{"formula": "Sc2Ni2N3Cl3", "sg": "P-6m2, #187", "xc": "DFT-r2SCAN", "remark": "doubtful: it includes the strain energy of another functional's geometry", "heat of formation [eV/atom]": -0.81}
{"formula": "spinel cadmium indium sulfide", "xc": "DFT-r2SCAN", "cell volume per atom [Å³/atom]": 23.2, "experiment": "volume = 22.48 Å³/atom (diffraction)"}
{"formula": "AlB3P4", "sg": "P-43m, #215", "xc": "PBE0", "computed band gap [eV]": 2.59}
{"formula": "InGaP2", "sg": "Pmn21", "xc": "DFT-PBE", "remark": "doubtful", "static dielectric constant κ": 14.0}
{"formula": "antimony triiodide (SbI3)", "case": "ultrathin sheet, ε_biax = +1.6% in plane", "xc": "HSE06@PBE", "computed band gap [eV]": 2.82}
{"formula": "NbMoN2", "sg": "P-3m1, #164", "xc": "DFT-PBEsol", "remark": "doubtful: it includes the strain energy of another functional's geometry", "heat of formation [eV/atom]": -1.03}
{"formula": "ordered ReSe0.75Te1.25", "sg": "P3m1, #156", "xc": "rev-vdW-DF2", "heat of formation [eV/atom]": 0.13}
{"formula": "Be3ZnS2Se2", "sg": "P3m1, #156", "xc": "mBJ", "average electron effective mass [mₑ]": 0.51}
{"formula": "V2NbMoO8", "sg": "Cmmm", "case": "+1% biaxial strain in the (100) plane", "xc": "DFT-PBE", "net spin moment [μ_B/atom]": 0.35}
{"formula": "ScHf2Nb", "sg": "Pmm2, #25", "xc": "SevenNet-0 (machine-learned potential)", "remark": "doubtful: it relaxed to a cell whose proportions differ from the given one's by over 8%", "GH [GPa]": 12.57, "aggregate Young's modulus Y (VRH) [GPa]": 36.12, "νH": 0.436, "isotropic aggregate VP [km/s]": 3.427, "polycrystalline shear wave velocity [km/s]": 1.151, "Debye temperature ΘD from the average sound velocity [K]": 139.9}
{"formula": "In2Ga2SSe3", "sg": "P3m1, #156", "case": "-1.5% biaxial strain parallel to (0001), zero out-of-plane strain", "xc": "HSE06@PBE", "computed minimum vertical band gap [eV]": 1.377}
{"formula": "TaCl2I2", "sg": "Immm, #71", "case": "under +6.75% shear between [010] and [100]", "xc": "r2SCAN+D3(BJ)", "energy difference ΔE with respect to the unstrained lattice [meV/atom]": 3.246, "shear stress [GPa]": 0.501}
{"formula": "Pd3Cu3Sn2", "sg": "R-3m, #166", "xc": "PW91", "remark": "doubtful: it includes the strain energy of another functional's geometry", "heat of formation [eV/atom]": -0.20}
{"formula": "Si5Ge3Sn2", "sg": "R3m", "case": "+2.4% uniaxial strain along [0001]", "xc": "DFT-r2SCAN", "cell parameter a [Å]": 4.042, "c [Å]": 50.96, "calculated density [g cm⁻³]": 4.117, "mean NN distance [Å]": 2.460, "minimum distance from Si to its nearest neighbors [Å]": 2.389, "longest Si bond length in the first coordination shell [Å]": 2.628}
{"formula": "CaF2-type nickel disilicide", "xc": "DFT-PBEsol", "computed band gap [eV]": 0.00}
{"formula": "Ti2VMoN4", "sg": "Cm", "case": "+2.4% biaxial strain in the (010) plane", "xc": "GFN1-xTB (tight binding)", "energy difference ΔE with respect to the unstrained lattice [meV/atom]": 12.02, "mean in-plane stress (negative in compression) [GPa]": 7.766}